Simulation summary

GeBiSbS4 in I-4m2, at 4 GPa by MACE-MPA-0 (machine-learned potential) => average volume per atom 22.7 Å³/atom
rutile GeO₂ in P4₂/mnm, biaxially strained by +2.25% in the (001) plane, cell otherwise fixed by DFT-HSE06 => computed bandgap 2.32 eV; vs experimental value: unstrained GeO2 (rutile, P42/mnm): band gap 4.68 eV (10 K, optical absorption)
C15 ZrV₂ in Fd3̄m, under biaxial strain of -1.2% in the (001) plane by LAK => D(E) averaged from about 0.2 eV below to about 0.2 eV above E_F 2.186 states/eV per atom
GaAlB₂N₄ in P1, P1 configuration, 58% heteroatomic pairs by PET-MAD-S 1.6 (machine-learned potential) => average volume per atom 8.9 Å³/atom
zinc blende GaP by PBE+D3 (remark: without LO-TO splitting) => highest phonon wavenumber at q = 0 (without LO–TO splitting) 352 cm^-1; vs experimental value: highest zone-centre phonon 367 cm⁻¹ (zinc blende, Raman spectroscopy)
Sn₄S₃Se₅ in Cm, under biaxial strain of -3% in the (010) plane by rev-vdW-DF2 => average volume per atom 23.9 Å³/atom
6H-SiC, under biaxial strain of -0.8% in the (0001) plane by mBJ => hole effective mass m_h* harmonically averaged over directions 0.694 m0; vs experimental value: SiC (6H, P63mc): hole mass 1 m_e (p-type, Hall measurements)
VC in P6̄m2, under biaxial strain of -2% in the (0001) plane by DFT (LDA) => D(E) averaged from about 0.2 eV below to about 0.2 eV above E_F 1.060 states/eV per atom, ⟨v_F⟩ 2.649 10⁵ m/s, maximum spin magnetic moment on a single atom 0.001 μ_B, E_strained − E_unstrained 13.49 meV/atom, average of the two in-plane principal stresses (tension taken as positive) -12.97 GPa
Al₂TeSe in R3m by rev-vdW-DF2 => formation energy from the elements -0.60 eV per atom
WMo in R3̄m by TPSS => D(E) averaged from about 0.2 eV below to about 0.2 eV above E_F 0.754 states/eV per atom, ⟨v_F⟩ 6.792 10⁵ m/s
WMo₃Se₁₂ in Pm by rVV10 => formation energy from the elements -0.07 eV per atom
Sn₂ZrTiO₆ in P4mm by GW (G0W0@PBE) => computed bandgap 2.21 eV
rutile NbO₂, under 2 GPa by SCAN => D(E) averaged from about 0.2 eV below to about 0.2 eV above E_F 0.441 states/eV per atom
GaAlO₃ in Cm, under biaxial strain of -0.75% in the (100) plane by DFT-PBEsol => hole effective mass m_h* harmonically averaged over directions 3.229 m0, E_strained − E_unstrained 1.052 meV/atom, average of the two in-plane principal stresses (tension taken as positive) -2.034 GPa
NiAg11Sn3Sb in Pm, -3% biaxial strain in the (100) plane by DFT-r2SCAN => average volume per atom 18.3 Å³/atom
ZrZn₃ in I4/mmm by DFT-PBEsol => D(E) averaged from about 0.2 eV below to about 0.2 eV above E_F 0.360 states/eV per atom
Pb3Ge2Se5 in R-3m by r2SCAN+rVV10 => average volume per atom 26.0 Å³/atom
CSn2SiO8 in P3m1 by DFT-PBEsol => average volume per atom 20.0 Å³/atom
CaSrHf₂O₆ in P4/mmm by DFT-r2SCAN (remark: doubtful: it includes the strain energy of another functional's geometry) => formation energy from the elements -3.65 eV per atom
fluorite-type TiH₂, +2.4% strain along the [111] axis, no transverse cell relaxation by DFT (LDA) (remark: without LO-TO splitting) => highest phonon wavenumber at q = 0 (without LO–TO splitting) 1331 cm^-1
In3AlN4 in P-43m, on the lattice of Ga3AlN4 by DFT-PBEsol => lowest optical phonon frequency at Γ (imaginary shown as negative) 57.06 cm^-1, relative permittivity ε_r (electronic contribution, averaged over directions) 6.218, zero-frequency electronic refractive index (directional average) 2.494, birefringence n_∥ − n_⊥ relative to the optic axis 0.000
Al₇P₂As₅ in R3m, under biaxial strain of +1% in the (0001) plane by DFT-PBE => hole effective mass m_h* harmonically averaged over directions 0.262 m0
double perovskite Sr₂MgWO₆ in I4/m, under biaxial strain of +2% in the (001) plane by DFT-PBEsol => computed bandgap 2.94 eV; vs experimental value: unstrained Sr2MgWO6 (I4/m): optical gap 3.6 eV (onset of absorption, approximate)
Sr₂ZnWO₆ in P2₁/c, under biaxial strain of -2% in the (001) plane by DFT (LDA) => average volume per atom 11.9 Å³/atom; vs experimental value: unstrained Sr2ZnWO6 (P21/c): volume 12.52 Å³/atom (diffraction)
ZnSnO₃ in R32 by PBEsol+D3 => computed smallest direct gap 1.274 eV; vs experimental value: ZnSnO3 (R-3): optical gap 3.7 eV (at an unstated temperature, by optical absorption)
LaBiFe₂O₆ in R3, biaxially strained by +2% in the (0001) plane, cell otherwise fixed by DFT-PBE => computed smallest direct gap 0.907 eV; vs experimental value: unstrained LaBiFe2O6 (orthorhombic perovskite, Pnma): band gap 2.17 eV (ceramic, UV-Vis-NIR diffuse reflectance)
PbSn in I4̄m2 by DFT-PBE => crystallographic density D_x 8.732 g/cc, mean nearest-neighbour distance 3.179 Å, unit-cell edge length a 6.143 Å, length of lattice vector c 3.285 Å, mean bond length between the Pb site and its 6 nearest neighbours 3.215 Å
GaAlInP3 in P3m1, P3m1 order with 50% unlike pairs by PET-OMAD-S+D3(BJ) (machine-learned potential) => formation energy from the elements -0.33 eV per atom
Pb₄Sn₃Te₇ in C2/m, under uniaxial strain of +3% in the [100] direction by DFT-PBE => maximum first-shell Te–neighbour separation r_max 3.365 Å, average lateral strain -0.378 %
LaRbO₂ in R3̄m, under 10 GPa by DFT-PBEsol (remark: without LO-TO splitting) => highest phonon wavenumber at q = 0 (without LO–TO splitting) 518 cm^-1
HgZnS₂ in P3m1, under 2 GPa by SevenNet-l3i5+D3(BJ) (machine-learned potential) => average volume per atom 22.0 Å³/atom
BaSrTi₂O₆ in Amm2, sheared by +3.6% between the [010] and [001] axes by DFT-PBE (remark: doubtful) => hole effective mass m_h* harmonically averaged over directions 1.232 m0